Computed values

Mn₅Ga₂Ge (space group I4/mmm, No. 139) was studied in r²SCAN, where its largest atom-resolved magnetic moment equals 3.86 μB, its μ_0M_s equals 0.00 T, its absolute spin polarisation at the Fermi level equals 0.00 % and its energy advantage of parallel spin alignment over the best alternative arrangement equals -76 meV per magnetic atom. Within r²SCAN, LiGdCu₂As₂ (space group P3̄m1, No. 164) (remark: the magnetic order is undecided) is found to have a largest atom-resolved magnetic moment of 7.02 μB, a μ_0M_s of 0.82 T, an absolute spin polarisation at the Fermi level of 86 % and an energy advantage of parallel spin alignment over the best alternative arrangement of 1 meV per magnetic atom. Ba₂NbO₄ (space group I4/mmm, No. 139) was studied in r²SCAN, where its largest atom-resolved magnetic moment equals 0.26 μB, its μ_0M_s equals 0.00 T, its absolute spin polarisation at the Fermi level equals 0.00 % and its energy advantage of parallel spin alignment over the best alternative arrangement equals -10 meV per magnetic atom. Within r²SCAN, Eu₂VO₄ (space group I4/mmm, No. 139) (remark: the magnetic order is undecided) is found to have a largest atom-resolved magnetic moment of 6.47 μB, a μ_0M_s of 0.00 T, an absolute spin polarisation at the Fermi level of 0.00 % and an energy advantage of parallel spin alignment over the best alternative arrangement of -1 meV per magnetic atom. Within r²SCAN, HfMn₆GaGe₅ (space group P6̄m2, No. 187) is found to have a largest atom-resolved magnetic moment of 2.44 μB, a μ_0M_s of 0.00 T, an absolute spin polarisation at the Fermi level of 0.00 % and an energy advantage of parallel spin alignment over the best alternative arrangement of -9 meV per magnetic atom. Within r²SCAN, Co₁₆Ru₄₇Cu (space group Cm, No. 8) is found to have a largest atom-resolved magnetic moment of 1.40 μB, a μ_0M_s of 0.00 T and an absolute spin polarisation at the Fermi level of 1 %. Within PBE0, CuMg₈Al₁₅O₃₂ (space group R3̄m, No. 166) (remark: the magnetic order is undecided) is found to have a largest atom-resolved magnetic moment of 1.10 μB and a μ_0M_s of 0.04 T. Within r²SCAN, Co₄In₁₃ (space group C2/m, No. 12) (remark: the magnetic order is undecided) is found to have a largest atom-resolved magnetic moment of 1.54 μB, a μ_0M_s of 0.06 T and an absolute spin polarisation at the Fermi level of 5 %. Within r²SCAN+U, Mn₇F₁₆ (space group P1̄, No. 2) is found to have a largest atom-resolved magnetic moment of 4.26 μB, a μ_0M_s of 0.88 T and an energy advantage of parallel spin alignment over the best alternative arrangement of -5 meV per magnetic atom. Within r²SCAN, Lu₃Y (space group P6₃/mmc, No. 194) is found to have a largest atom-resolved magnetic moment of 0.39 μB, a μ_0M_s of 0.23 T, an absolute spin polarisation at the Fermi level of 7 % and an energy advantage of parallel spin alignment over the best alternative arrangement of 10 meV per magnetic atom. Ca3CoRhO6 (space group R-3c) was studied in r²SCAN (remark: the magnetic order is undecided), where its largest atom-resolved magnetic moment equals 2.72 μB, its μ_0M_s equals 0.36 T and its energy advantage of parallel spin alignment over the best alternative arrangement equals -2 meV per magnetic atom. Experimentally, it has an ordered moment of 3.7 μB (for Co, along c, ordered trigonal prismatic Co site, neutron diffraction) and a saturation moment per atom of 0.3636 μB (in a saturating field, field-induced saturation magnetisation). Within r²SCAN, Y5Zn2 (space group C2/c) (remark: the magnetic order is undecided) is found to have a largest atom-resolved magnetic moment of 0.06 μB, a μ_0M_s of 0.03 T, an absolute spin polarisation at the Fermi level of 36 % and an energy advantage of parallel spin alignment over the best alternative arrangement of 1 meV per magnetic atom. Hf4VO8 (space group C2/m) was studied in r²SCAN+U+rVV10 (remark: the magnetic order is undecided), where its largest atom-resolved magnetic moment equals 2.04 μB, its μ_0M_s equals 0.17 T, its absolute spin polarisation at the Fermi level equals 16 % and its energy advantage of parallel spin alignment over the best alternative arrangement equals 2 meV per magnetic atom. Within r²SCAN, Tm₃Sb (space group P4₂/n, No. 86) (remark: 4f moments left out; the magnetic order is undecided) is found to have a largest atom-resolved magnetic moment of 0.15 μB, a μ_0M_s of 0.07 T and an absolute spin polarisation at the Fermi level of 2 %. TaVI₆ (space group P3̄1m, No. 162) was studied in r²SCAN (remark: the magnetic order is undecided), where its largest atom-resolved magnetic moment equals 2.48 μB, its μ_0M_s equals 0.00 T and its energy advantage of parallel spin alignment over the best alternative arrangement equals -1 meV per magnetic atom. TaMnIr2 (space group P4/mmm) was studied in r²SCAN, where its largest atom-resolved magnetic moment equals 3.47 μB, its μ_0M_s equals 0.00 T, its absolute spin polarisation at the Fermi level equals 0.00 % and its energy advantage of parallel spin alignment over the best alternative arrangement equals -66 meV per magnetic atom. Within r²SCAN+U+rVV10, Ni₅ZrO₄(BO₃)₂ (space group Pmc2₁, No. 26) (remark: the magnetic order is undecided) is found to have a largest atom-resolved magnetic moment of 1.67 μB, a μ_0M_s of 0.13 T and an energy advantage of parallel spin alignment over the best alternative arrangement of -19 meV per magnetic atom. Cd₈Zn₃TcTe₁₂ (space group P1, No. 1) was studied in r²SCAN+rVV10, where its largest atom-resolved magnetic moment equals 3.39 μB, its μ_0M_s equals 0.00 T and its energy advantage of parallel spin alignment over the best alternative arrangement equals -10 meV per magnetic atom. Ce₂MgNi₂ (space group P4/mbm, No. 127) was studied in r²SCAN+rVV10 (remark: the magnetic order is undecided), where its largest atom-resolved magnetic moment equals 0.46 μB, its μ_0M_s equals 0.12 T, its absolute spin polarisation at the Fermi level equals 32 % and its energy advantage of parallel spin alignment over the best alternative arrangement equals 4 meV per magnetic atom. Within r²SCAN+U, Zr₂MoO₆ (space group P1̄, No. 2) (remark: the magnetic order is undecided) is found to have a largest atom-resolved magnetic moment of 1.15 μB, a μ_0M_s of 0.23 T and an energy advantage of parallel spin alignment over the best alternative arrangement of 0.0 meV per magnetic atom. Within B3LYP, Ca₇Zn₂₄PtO₃₂ (space group P1, No. 1) is found to have a largest atom-resolved magnetic moment of 0.78 μB and a μ_0M_s of 0.03 T. post-perovskite NaIrO₃ was studied in r²SCAN+rVV10 (remark: the magnetic order is undecided), where its largest atom-resolved magnetic moment equals 0.06 μB, its μ_0M_s equals 0.03 T, its absolute spin polarisation at the Fermi level equals 7 % and its energy advantage of parallel spin alignment over the best alternative arrangement equals 0.0 meV per magnetic atom. Within r²SCAN, Mn₃Ni₂RhP₃ (space group Amm2, No. 38) is found to have a largest atom-resolved magnetic moment of 3.61 μB, a μ_0M_s of 0.00 T, an absolute spin polarisation at the Fermi level of 0.00 % and an energy advantage of parallel spin alignment over the best alternative arrangement of -20 meV per magnetic atom. Within r²SCAN, Fe₂As (space group P4/nmm, No. 129) is found to have a largest atom-resolved magnetic moment of 2.94 μB, a μ_0M_s of 0.00 T, an absolute spin polarisation at the Fermi level of 0.00 % and an energy advantage of parallel spin alignment over the best alternative arrangement of -5 meV per magnetic atom. Measurements on it find an ordered moment of 1.28 μB (for Fe, 290 K, Fe I site). Within HSE, Co₁₇Ge₇O₃₂ (space group P4̄3m, No. 215) (remark: the magnetic order is undecided) is found to have a largest atom-resolved magnetic moment of 3.01 μB and a μ_0M_s of 0.75 T. Within r²SCAN+U, LaW₄O₁₂ (space group Im3̄m, No. 229) (remark: the magnetic order is undecided) is found to have a largest atom-resolved magnetic moment of 0.09 μB, a μ_0M_s of 0.03 T, an absolute spin polarisation at the Fermi level of 9 % and an energy advantage of parallel spin alignment over the best alternative arrangement of 2 meV per magnetic atom. Ca₄Ni₃C₄N (space group C2/m, No. 12) was studied in r²SCAN (remark: the magnetic order is undecided), where its largest atom-resolved magnetic moment equals 0.22 μB, its μ_0M_s equals 0.00 T, its absolute spin polarisation at the Fermi level equals 0.00 % and its energy advantage of parallel spin alignment over the best alternative arrangement equals -1 meV per magnetic atom. Within r²SCAN+U, Gd7LuV8F48 (space group Fm-3m) (remark: the magnetic order is undecided) is found to have a largest atom-resolved magnetic moment of 6.84 μB, a μ_0M_s of 0.34 T and an energy advantage of parallel spin alignment over the best alternative arrangement of -2 meV per magnetic atom. kusachiite (Bi₂CuO₄) was studied in GGA-PBEsol, where its largest atom-resolved magnetic moment equals 0.50 μB, its μ_0M_s equals 0.00 T and its energy advantage of parallel spin alignment over the best alternative arrangement equals -26 meV per magnetic atom. Measurements on it find an ordered moment of 0.85 μB (for Cu, by neutron diffraction). Within r²SCAN, LaRh₂Sb₂ (space group P4/nmm, No. 129) (remark: the magnetic order is undecided) is found to have a largest atom-resolved magnetic moment of 0.40 μB, a μ_0M_s of 0.00 T, an absolute spin polarisation at the Fermi level of 0.00 % and an energy advantage of parallel spin alignment over the best alternative arrangement of -1 meV per magnetic atom. Co₃Pt₇ (space group C2/m, No. 12) was studied in r²SCAN+rVV10, where its largest atom-resolved magnetic moment equals 2.25 μB, its μ_0M_s equals 0.72 T, its absolute spin polarisation at the Fermi level equals 24 % and its energy advantage of parallel spin alignment over the best alternative arrangement equals 34 meV per magnetic atom. MgMnGeO4 (space group P4122) was studied in r²SCAN+U, where its largest atom-resolved magnetic moment equals 4.05 μB, its μ_0M_s equals 0.00 T and its energy advantage of parallel spin alignment over the best alternative arrangement equals -21 meV per magnetic atom.